| Formula | Space group | System | experiment | Theory | Remark | Result |
|---|---|---|---|---|---|---|
| La2NiTiO6 | P4/mmm | - | La2NiTiO6 (P21/c): ordered moment = 2.05 μB (for Ni, 1.5 K, neutron powder diffraction) | RPBE | doubtful | largest single-site spin moment (m_max) 0.461 Bohr magnetons |
| MgZnSe2 | P3m1 | - | - | r²SCAN | - | computed min. direct gap 2.124 eV |
| Bi2SeTe2 | - | two-dimensional structure, -2% in-plane uniaxial strain perpendicular to the shortest lattice vector | - | r²SCAN | - | m_h* (harmonic average over directions) 0.442 m0 |
| Nb2WMoS8 | Pmm2 | [100] axis strained uniaxially by +3% | - | PBE+D3(BJ) | - | E(ε) − E(0) 9.232 meV/atom; uniaxial stress σ (positive in tension) 5.311 GPa |
| CrPSe4 | - | two-dimensional structure, in-plane ε_xx = ε_yy = +6% | - | LDA | - | net magnetization 0.5 μ_B/atom |
| Hf4SnGeSi2O16 | P-4m2 | [001] axis strained uniaxially by +1.6% | - | HSE06@PBE | - | computed min. direct gap 5.452 eV |
| ordered In0.5Ga0.5Sb | Cm | under biaxial strain of +2.4% in the (100) plane | - | GGA-PBEsol | - | V/N 33 Å³ per atom |
| PbGeSiO6 | P2 | - | - | LAK | doubtful: it includes the strain energy of another functional's geometry | enthalpy of formation -1.7 eV per atom |